{"formula": "HfTi3O8", "sg": "Cm", "case": "+2% biaxial strain in the (001) plane", "xc": "r2SCAN", "calculated smallest direct gap [eV]": 2.965}
{"formula": "ScBN2", "sg": "R3m", "xc": "HSE06", "remark": "without LO-TO splitting", "top zone-centre optical mode [cm⁻¹]": 1027}
{"formula": "4H-elemental silver", "xc": "SCC-DFTB (tight binding)", "volume [Å^3/atom]": 19.3, "experiment": "volume 18.04 Å³/atom (diffraction)"}
{"formula": "InGaAl₄Se₆", "sg": "Cm", "case": "[010]–[001] shear strain: +3.38%", "xc": "rev-vdW-DF2", "calculated E_gap [eV]": 1.38}